GaAlAs2 in Pmc21 / PBE / atomic volume 23.8 Å3/atom
BiNa6Sb in P-6m2, +1% uniaxial strain along [1-100] / PET-MAD-S 1.6 (machine-learned potential) / atomic volume 30.0 Å3/atom
ilmenite-type manganese metagermanate, +2.4% biaxial strain in the (0001) plane / PBEsol / largest single-site spin moment (m_max) 4.398 μ_B / average in-plane stress (tensile positive) 8.290 GPa; vs lab value: unstrained MnGeO3 (R-3): ordered moment 4.6 μB (for Mn, 4.2 K, time-of-flight neutron powder diffraction)
MgO2Zn in P-4m2, -2% biaxial strain in the (001) plane / LDA / low-frequency dielectric constant 7.0
Co2RuSi6 in P-3m1 / SevenNet-l3i5 (machine-learned potential) / ΔEf -0.44 eV per atom
α-cristobalite GeO2 in P41212, -0.8% biaxial strain in the (001) plane / HSE06 / theoretical Eg^dir 4.962 eV; vs lab value: unstrained GeO2 (rutile, P42/mnm): band gap 4.68 eV (10 K, optical absorption)
CsCu3S2 in P-3m1, -1.5% uniaxial strain along [1-100] / PBE (remark: doubtful) / electron band mass 0.48 m0
O6Pb2RuTa in P4/mmm, +2% uniaxial strain along [001] / PBEsol / unit-cell parameter a 3.987 Å / lattice constant c 8.116 Å / crystallographic density Dx 10.20 g/cc / ⟨dNN⟩ 2.128 Å / distance from oxygen to the closest atom in its first coordination shell 1.993 Å / longest O bond length in the first coordination shell 2.063 Å
hafnium zirconate (HfZrO4) in Pc, at 16 GPa / r2SCAN / atomic volume 10.6 Å3/atom
Mg2STe in P-4m2 / PET-OMAD-S+D3(BJ) (machine-learned potential) / ΔEf -1.09 eV per atom
Mo2NbS8W in Pmm2 / PBE (remark: doubtful: it includes the strain energy of another functional's geometry) / ΔEf -0.89 eV per atom
Pb2SeTe3Zn2 in R3m / HSE06 / theoretical Eg^dir 1.693 eV
In3AsSb2 in Imm2 / r2SCAN (remark: doubtful: it includes the strain energy of another functional's geometry) / ΔEf -0.28 eV per atom
yttrium orthotantalate (YTaO4) in P21, +2.25% shear strain between [001] and [010] / PBEsol / theoretical Eg^dir 3.328 eV; vs lab value: unstrained YTaO4 (C2/c): optical gap 5.0 eV (single crystal, absorption edge from Tauc plots of polarized transmittance)
GeSc2Se2Te2, nanosheet / r2SCAN+rVV10 (remark: doubtful) / electron affinity χ 5.93 eV
BiLuO3 in P3m1 / PBE / electron band mass 0.39 m0
CsRbPb2I6 in P4/mmm / PBEsol / ΔEf -1.14 eV per atom
MoO12W3 in I4mm, -2.4% uniaxial strain along [110] / PET-OMAD-S (machine-learned potential) / strain-induced change in total energy 5.060 meV/atom / longitudinal stress in uniaxial tension (+) or compression (−) -4.825 GPa
hafnium(IV) silicate (HfSiO4) in P-421m, on the lattice of HfTiO4 / PBE (remark: without LO-TO splitting) / highest optical phonon frequency at Γ 718 cm-1; vs lab value: unstrained HfSiO4 (I41/amd): highest zone-centre phonon 1022 cm⁻¹ (powder, Raman spectroscopy)
AuMnO7V2 in C2 / optB88-vdW / net spin moment 0.36 μB per atom
CdHgSSe in P3m1 / r2SCAN+rVV10 / theoretical bandgap energy 0.20 eV
AgAlO8Pt3 in R3m / PBEsol / crystallographic density Dx 9.249 g/cc / ⟨dNN⟩ 1.997 Å / unit-cell parameter a 6.104 Å / lattice constant c 14.16 Å / average Al-site bond length (6 nearest neighbors) 2.056 Å
MgZn2O3 in Cmc21, +1.6% uniaxial strain along [010] / HSE06@PBE / theoretical bandgap energy 3.04 eV; vs lab value: MgZn2O3 (alloy, P63mc): band gap 3.99 eV (film, optical transmission)
sodium bromide (NaBr) in P63/mmc, started as P-62m / PET-MAD-S 1.6 (machine-learned potential) / bulk modulus 21 GPa; vs lab value: NaBr (rocksalt, Fm-3m): bulk modulus 19.9 GPa (293 K)